Q: What does r2SCAN+rVV10 give for Na2TeO4 (space group #60)?
A: The volume is 13 Å³/atom.
Experimentally, it has a volume of 13.22 Å³/atom (diffraction).